Relaxed structures from a DFT study of C on O's site in ZrO2 (Pca21)

They can include metastable forms and reference structures, such as a clean host or a free molecule. Learned potentials proposed many of the starting structures, and made any amorphous part.

A periodic cell (CO63Zr32, charge +2), relaxed in r2SCAN with forces of up to 0.36 eV/Å left:
96
Lattice="10.5722 0 0 5.2861 -10.1442 0 5.2861 0 -10.1948" pbc="T T T"
Zr 15.991 -3.92 -10.18
O 14.701 -10 -8.961
O 11.939 -5.24 -8.954
O 6.625 -0.203 -8.997
O 19.933 -9.934 -8.926
O 17.284 -5.28 -8.896
O 14.614 -5.008 -8.906
O 9.295 -4.796 -8.936
O 12.026 -0.17 -8.926
O 16.494 -7.938 -8.38
O 8.746 -7.296 -8.412
O 5.96 -2.916 -8.351
O 11.27 -2.884 -8.409
O 13.92 -2.216 -8.398
O 8.578 -2.089 -8.312
O 13.439 -7.27 -8.192
Zr 13.142 -9.33 -7.697
Zr 18.329 -8.944 -7.657
Zr 7.751 -3.853 -7.659
Zr 13.027 -3.898 -7.655
Zr 5.085 -1.207 -7.665
C 12.12 -7.481 -7.552
Zr 15.734 -6.231 -7.58
Zr 10.348 -6.131 -7.6
Zr 10.474 -1.216 -7.633
O 9.143 -9.946 -6.392
O 6.497 -5.246 -6.369
O 14.435 -4.853 -6.361
O 6.518 -0.228 -6.388
O 11.805 -0.159 -6.377
O 14.491 -9.997 -6.308
O 11.79 -5.163 -6.32
O 9.136 -4.867 -6.35
O 12.481 -7.83 -6.151
O 7.202 -7.918 -5.855
O 12.497 -2.827 -5.869
O 9.863 -7.274 -5.831
O 15.132 -7.251 -5.813
O 7.227 -2.898 -5.802
O 4.581 -2.166 -5.818
O 9.877 -2.204 -5.822
Zr 10.696 -8.987 -5.127
Zr 16.025 -8.954 -5.087
Zr 8.097 -6.261 -5.076
Zr 13.395 -6.176 -5.086
Zr 5.452 -3.855 -5.093
Zr 10.739 -3.867 -5.063
Zr 8.111 -1.232 -5.066
Zr 13.37 -1.177 -5.107
O 6.716 -0.168 -3.852
O 14.644 -9.966 -3.803
O 9.366 -9.94 -3.839
O 6.709 -5.268 -3.824
O 12.021 -5.248 -3.786
O 9.376 -4.909 -3.8
O 14.642 -4.881 -3.823
O 12.008 -0.173 -3.835
O 11.318 -7.923 -3.383
O 6.003 -7.966 -3.251
O 8.64 -7.269 -3.252
O 13.934 -7.285 -3.34
O 6.008 -2.879 -3.276
O 11.311 -2.878 -3.272
O 3.354 -2.186 -3.276
O 8.657 -2.22 -3.28
Zr 13.047 -8.959 -2.581
Zr 5.115 -6.274 -2.568
Zr 7.772 -3.912 -2.559
Zr 5.128 -1.186 -2.573
Zr 10.416 -1.208 -2.574
Zr 7.773 -8.966 -2.545
Zr 10.424 -6.27 -2.538
Zr 13.063 -3.879 -2.528
O 9.152 -9.966 -1.289
O 14.433 -9.975 -1.288
O 6.514 -5.296 -1.29
O 11.774 -5.268 -1.25
O 3.866 -4.923 -1.284
O 9.138 -4.888 -1.262
O 1.226 -0.224 -1.319
O 6.515 -0.199 -1.296
O 12.483 -7.934 -0.773
O 4.559 -2.208 -0.752
O 4.574 -7.291 -0.727
O 9.804 -7.288 -0.695
O 1.93 -2.919 -0.692
O 7.211 -2.9 -0.743
O 9.868 -2.199 -0.724
O 7.17 -8 -0.641
Zr 5.385 -9.061 -0.127
Zr 2.819 -1.227 -0.051
Zr 10.752 -8.97 -0.036
Zr 8.027 -6.25 -0.043
Zr 13.374 -6.25 -0.005
Zr 5.44 -3.906 -0.036
Zr 8.079 -1.216 -0.018

A periodic cell (CO63Zr32, charge +1, atomic moments summing to 0.6 μB), relaxed in r2SCAN with forces of up to 0.31 eV/Å left:
96
Lattice="10.5722 0 0 5.2861 -10.1442 0 5.2861 0 -10.1948" pbc="T T T"
Zr 10.736 -3.896 -10.184
O 19.874 -10.07 -8.981
O 14.658 -9.957 -8.91
O 12.029 -5.26 -8.867
O 17.323 -5.308 -8.897
O 9.324 -4.913 -8.907
O 14.67 -4.915 -8.903
O 11.963 -0.247 -8.924
O 6.7 -0.096 -8.927
C 10.494 -7.898 -8.434
O 16.678 -7.925 -8.401
O 9.091 -7.533 -8.382
O 13.86 -7.296 -8.37
O 5.996 -2.874 -8.39
O 8.626 -2.175 -8.355
O 13.924 -2.216 -8.384
O 11.255 -2.931 -8.334
Zr 18.299 -9.068 -7.655
Zr 7.744 -3.881 -7.654
Zr 5.128 -1.173 -7.67
Zr 10.405 -1.218 -7.653
Zr 13.093 -9.011 -7.612
Zr 15.705 -6.261 -7.644
Zr 13.098 -3.865 -7.624
Zr 10.478 -6.014 -7.488
O 14.429 -9.956 -6.38
O 9.168 -9.932 -6.383
O 6.491 -5.254 -6.367
O 14.451 -4.887 -6.357
O 6.51 -0.177 -6.376
O 11.801 -0.176 -6.387
O 11.85 -5.156 -6.262
O 9.113 -4.82 -6.318
O 7.244 -7.939 -5.876
O 12.482 -7.906 -5.888
O 15.147 -7.279 -5.851
O 7.211 -2.869 -5.836
O 12.514 -2.827 -5.807
O 4.583 -2.183 -5.847
O 9.878 -2.153 -5.792
O 9.898 -7.152 -5.687
Zr 10.731 -8.919 -5.116
Zr 16.038 -8.95 -5.098
Zr 8.088 -6.258 -5.069
Zr 13.395 -6.24 -5.078
Zr 5.456 -3.871 -5.095
Zr 8.076 -1.191 -5.094
Zr 13.407 -1.169 -5.09
Zr 10.741 -3.817 -5.018
O 9.37 -9.938 -3.819
O 14.646 -9.949 -3.844
O 6.723 -5.243 -3.806
O 12.02 -5.248 -3.774
O 9.368 -4.871 -3.784
O 14.657 -4.877 -3.813
O 6.718 -0.164 -3.831
O 12.007 -0.175 -3.837
O 6.017 -7.95 -3.303
O 11.296 -7.945 -3.274
O 13.939 -7.271 -3.318
O 6.013 -2.863 -3.278
O 3.37 -2.181 -3.278
O 8.647 -2.204 -3.29
O 8.627 -7.251 -3.233
O 11.309 -2.877 -3.237
Zr 13.052 -8.945 -2.569
Zr 5.138 -6.256 -2.564
Zr 5.137 -1.175 -2.553
Zr 10.406 -1.184 -2.581
Zr 7.785 -8.967 -2.544
Zr 10.411 -6.257 -2.546
Zr 7.776 -3.895 -2.537
Zr 13.08 -3.874 -2.534
O 9.158 -9.959 -1.264
O 14.419 -10.004 -1.326
O 3.871 -4.888 -1.268
O 9.15 -4.897 -1.254
O 1.258 -0.265 -1.305
O 6.511 -0.19 -1.276
O 6.497 -5.281 -1.248
O 11.813 -5.283 -1.248
O 4.518 -7.293 -0.838
O 9.858 -2.218 -0.753
O 7.175 -7.97 -0.714
O 12.518 -7.961 -0.72
O 9.856 -7.279 -0.712
O 1.956 -2.912 -0.689
O 7.207 -2.917 -0.712
O 4.578 -2.198 -0.718
Zr 5.371 -9.024 -0.132
Zr 13.389 -6.237 -0.059
Zr 10.743 -8.97 -0.017
Zr 8.083 -6.276 -0.005
Zr 10.733 -3.895 -0.005
Zr 2.806 -1.181 -0.002
Zr 8.083 -1.218 -0.029

A periodic cell (CO63Zr32, charge +3, atomic moments summing to 0.7 μB), relaxed in r2SCAN with forces of up to 0.41 eV/Å left:
96
Lattice="10.5722 0 0 5.2861 -10.1442 0 5.2861 0 -10.1948" pbc="T T T"
Zr 15.982 -3.924 -10.175
O 14.703 -9.99 -8.951
O 11.92 -5.268 -8.951
O 6.62 -0.163 -8.99
O 19.933 -9.933 -8.929
O 17.287 -5.274 -8.891
O 14.603 -5.052 -8.9
O 9.276 -4.776 -8.934
O 12.026 -0.179 -8.926
O 16.505 -7.934 -8.391
O 8.768 -7.295 -8.418
O 11.263 -2.904 -8.404
O 13.919 -2.226 -8.405
O 5.952 -2.913 -8.35
O 8.556 -2.044 -8.287
O 13.385 -7.32 -8.19
Zr 13.183 -9.402 -7.685
Zr 18.327 -8.949 -7.66
Zr 13.032 -3.909 -7.661
Zr 7.742 -3.831 -7.659
Zr 5.071 -1.21 -7.663
Zr 15.771 -6.224 -7.569
Zr 10.297 -6.091 -7.605
Zr 10.494 -1.235 -7.628
C 12.177 -7.406 -7.491
O 9.134 -9.949 -6.39
O 6.512 -5.233 -6.362
O 9.136 -4.859 -6.353
O 14.45 -4.85 -6.361
O 6.525 -0.204 -6.393
O 11.801 -0.156 -6.376
O 14.49 -10.019 -6.308
O 11.799 -5.195 -6.328
O 12.492 -7.831 -6.191
O 7.199 -7.906 -5.866
O 12.501 -2.842 -5.88
O 9.865 -7.27 -5.844
O 15.127 -7.262 -5.827
O 7.222 -2.891 -5.801
O 4.584 -2.156 -5.818
O 9.882 -2.21 -5.816
Zr 10.67 -8.989 -5.111
Zr 16.037 -8.949 -5.078
Zr 8.098 -6.259 -5.069
Zr 13.424 -6.153 -5.059
Zr 10.748 -3.871 -5.06
Zr 5.455 -3.845 -5.088
Zr 13.362 -1.187 -5.104
Zr 8.111 -1.248 -5.044
O 6.709 -0.168 -3.855
O 14.645 -9.966 -3.811
O 9.36 -9.945 -3.834
O 6.708 -5.266 -3.823
O 12.028 -5.244 -3.783
O 9.38 -4.909 -3.802
O 14.641 -4.879 -3.823
O 12.011 -0.172 -3.833
O 11.326 -7.915 -3.401
O 6.01 -7.965 -3.254
O 8.647 -7.273 -3.258
O 13.944 -7.289 -3.348
O 6.011 -2.879 -3.274
O 11.315 -2.876 -3.278
O 3.355 -2.187 -3.274
O 8.658 -2.218 -3.272
Zr 13.046 -8.962 -2.587
Zr 5.119 -6.275 -2.567
Zr 7.772 -3.912 -2.562
Zr 5.127 -1.189 -2.567
Zr 10.419 -1.21 -2.577
Zr 7.776 -8.967 -2.54
Zr 10.429 -6.269 -2.537
Zr 13.06 -3.872 -2.518
O 9.154 -9.969 -1.284
O 14.43 -9.978 -1.3
O 6.517 -5.295 -1.294
O 3.866 -4.922 -1.281
O 9.139 -4.886 -1.265
O 1.228 -0.229 -1.316
O 6.517 -0.2 -1.298
O 11.771 -5.265 -1.246
O 12.478 -7.93 -0.785
O 4.567 -7.289 -0.736
O 9.793 -7.295 -0.704
O 1.923 -2.918 -0.683
O 7.204 -2.905 -0.739
O 4.549 -2.209 -0.742
O 9.869 -2.201 -0.724
O 7.157 -7.997 -0.645
Zr 5.361 -9.064 -0.154
Zr 8.024 -6.244 -0.068
Zr 2.813 -1.224 -0.056
Zr 10.76 -8.966 -0.042
Zr 13.365 -6.246 -0.012
Zr 5.44 -3.907 -0.043
Zr 8.079 -1.219 -0.027
